Calculations on tetragonal BaMnSb<sub>2</sub> [I4/mmm] with PBE+U yield a maximum local spin moment of 4.387 μB. In experiments on BaMnSb2 (I4/mmm), the ordered moment is 3.95 μB (for Mn, at 4 K, by neutron diffraction, on a single crystal).